Computed values

r2SCAN run on MgSe₃Th in #63 finished: volume per atom = 24.5 Å³/atom
r²SCAN+rVV10 run on ordered Mg₀.₄Cd₀.₆Se in #119, (001) surface plane finished: surface energy σ = 0.61 J m-2
r2SCAN run on CoCu₁₄Ga₅S₂₀ in #82 finished: enthalpy of formation = -0.52 eV per atom
r²SCAN+rVV10 run on Ba(IO₃)₂·H₂O in #15 finished: enthalpy of formation = -1.17 eV per atom [experimental value: formation enthalpy = -1322 kJ/mol for BaH2I2O7 (compiled standard thermodynamic table)]
r²SCANh run on CsLu₂O₆Ta in #12 finished: ε(0) = 13.3
r²SCAN+rVV10 run on Ga₃NaSe₅ in #14 finished: theoretical Kane energy parameter of the lowest vertical band-to-band transition = 0.00 eV
r2SCAN run on NOsW₂ in #187 finished: magnetic moment per atom = 0.00 μB/atom
r²SCAN+rVV10 run on SrPb(BO3)2 in R-3 finished: enthalpy of formation = -2.38 eV per atom